Computed values

Compound & Symmetry & Case & experiment & Functional & Remark & Result \\
\hline
MnSe & I-4m2 & - & - & SCAN & - & largest local spin magnetic moment μ_spin 4.173 μB \\
alpha-Ta5Si3 & I4/mcm & started as I4/mcm & - & PBEsol & - & density of states N(E) averaged over approximately E_F ± 0.4 eV 0.367 states/eV per atom; relative energy vs. the Fmmm polymorph 2.38 meV atom⁻¹ \\
rhombohedral Ni₂Cu₃ & R3̄m & +1% axial strain in the [0001] direction & - & EAM (force field) & - & volume 11.6 Å³/atom \\
trigonal Hf₂TaSe₆ & P3̄m1 & using the Hf₂VSe₆ cell parameters & - & rev-vdW-DF2 & - & density of states N(E) averaged over approximately E_F ± 0.2 eV 0.305 states/eV per atom \\
orthorhombic InGaP₂ & Pmn2₁ & - & - & PBE & doubtful & average electronic part of the relative permittivity 11.23; long-wavelength refractive index n_∞ averaged over polarisation directions 3.351 \\
monoclinic In₄AsPSb₂ & Pm & -2% axial strain in the [100] direction & - & PBE & - & energy difference ΔE with respect to the unstrained lattice 1.616 meV atom⁻¹; axial stress under uniaxial loading (tensile positive) -0.788 GPa \\
germanium selenide & - & two-dimensional crystal & - & PBE & - & IP 4.48 eV \\
tetragonal Cd₂SSe & P4̄m2 & - & - & RPBE & - & volume 28.5 Å³/atom \\
Ba2YCu3O8 & P4/mmm & -1% biaxial strain in the (001) plane & - & SevenNet-l3i5 (machine-learned potential) & - & energy difference ΔE with respect to the unstrained lattice 2.231 meV atom⁻¹; average in-plane stress (tensile positive) -2.814 GPa \\
rhombohedral CoPSe₃ & R3̄ & - & - & r2SCAN & - & density of states N(E) averaged over approximately E_F ± 0.2 eV 0.355 states/eV per atom \\
trigonal MgCdTe₂ & P3m1 & biaxially strained by +1.5% in the (0001) plane, cell otherwise fixed & - & PBEsol & - & lowest optical-branch frequency at the BZ center (negative for an imaginary mode) 32.31 cm⁻¹ \\
ThTiB4 & Cmmm & - & - & PBEsol & - & lowest optical-branch frequency at the BZ center (negative for an imaginary mode) 128.6 cm⁻¹ \\
orthorhombic Co₄InAlB₄ & Cmmm & - & - & PET-OMat-S (machine-learned potential) & - & K_0 190 GPa \\
Fe4CoPt5 & P4/mmm & -1.5% uniaxial strain along [100] & - & PBEsol & - & density of states N(E) averaged over approximately E_F ± 0.2 eV 0.726 states/eV per atom; spin polarisation in the vicinity of the Fermi level -40.83 %; largest local spin magnetic moment μ_spin 2.862 μB; axial stress under uniaxial loading (tensile positive) -6.362 GPa \\
trigonal Hf₂ZrTiSe₈ & P3̄m1 & -1.2% equibiaxial strain in (0001) & - & rev-vdW-DF2 & - & volume 23.8 Å³/atom \\
cubic Sn₅Si₃ & P4̄3m & using the Sn₅Ge₃ cell parameters & - & MACE-MPA-0 (machine-learned potential) & - & G_Hill 18.40 GPa; polycrystalline Young's modulus (Hill) 48.07 GPa; C11 59.94 GPa; C12 32.02 GPa; C44 22.14 GPa; Voigt-Reuss-Hill Poisson ratio ν_VRH 0.306 \\
orthorhombic FePtNi₂ & Cmmm & - & - & r2SCAN & - & density of states N(E) averaged over approximately E_F ± 0.2 eV 0.722 states/eV per atom; average v_F 3.721 10⁵ m/s; spin polarisation in the vicinity of the Fermi level -56.51 %; largest local spin magnetic moment μ_spin 3.202 μB \\
cubic SbTe & Fm3̄m & R3̄m before relaxation & - & AM05 & - & calculated band gap 0.00 eV \\
corundum-type lutetium sulfide & - & +1% axial strain in the [112̄0] direction & - & SevenNet-0 (machine-learned potential) & - & volume 24.0 Å³/atom \\
PdCo2 & P-3m1 & - & - & PET-OMat-S (machine-learned potential) & - & volume 12.6 Å³/atom \\
MoCoNi2 & F-43m & - & - & PBE & - & magnetization M 0.20 μB per atom \\
rhombohedral chromium(III) sulfide & R3̄ & +2.4% axial strain in the [0001] direction & unstrained Cr2S3 (R-3): band gap = 0.98 eV (powder, UV-Vis absorption); unstrained Cr2S3 (β, R-3): ordered moment = 1.36 μB (for Cr, 4.2 K, Cr II site) & HSE06 & - & calculated minimum direct band gap 1.262 eV; largest local spin magnetic moment μ_spin 2.617 μB \\
trigonal PbMgSeTe & P3m1 & - & - & revTPSS & - & calculated minimum direct band gap 1.512 eV \\
rhombohedral tin carbide & R3̄m & - & - & PET-OMAD-S (machine-learned potential) & - & lowest optical-branch frequency at the BZ center (negative for an imaginary mode) 36.30 cm⁻¹ \\
SnSi3Ge4 & P-4m2 & +1.6% uniaxial strain along [001], other dimensions held & - & PBE & - & lowest optical-branch frequency at the BZ center (negative for an imaginary mode) 55.36 cm⁻¹ \\
PdNi7 & P2/m & +1.5% biaxial strain in the (001) plane & - & MEAM (force field) & - & energy difference ΔE with respect to the unstrained lattice 5.793 meV atom⁻¹; average in-plane stress (tensile positive) 5.133 GPa \\
Sb₂SeTe₂ & - & two-dimensional crystal, biaxial in-plane strain ε = +2.25% & - & PBEsol & without LO-TO splitting & top zone-centre optical mode 176 cm⁻¹ \\
tetragonal TeSe₃ & P4/mmm & uniaxial ε_[001] = +1.6%, ε_⊥ = 0 & - & LDA & doubtful & average v_F 12.44 10⁵ m/s; energy difference ΔE with respect to the unstrained lattice 2.136 meV atom⁻¹ \\
tetragonal Sc₂BN₃ & P4/mmm & - & - & PBEsol & - & E_form -0.80 eV per atom \\
hexagonal LiRh & P6̄m2 & -3% equibiaxial strain in (0001) & - & PBEsol+SOC & - & density of states N(E) averaged over approximately E_F ± 0.2 eV 0.678 states/eV per atom; average v_F 4.597 10⁵ m/s \\
cubic rubidium aluminate & Fd3̄m & using the KAlO₂ cell parameters & - & PBE & doubtful & hole effective mass m_h* harmonically averaged over directions 1.730 m₀ \\
Sc2AlGaO6 & Cm & -2.4% biaxial strain in the (010) plane & - & optB88-vdW & - & conduction-band effective mass 0.55 m₀ \\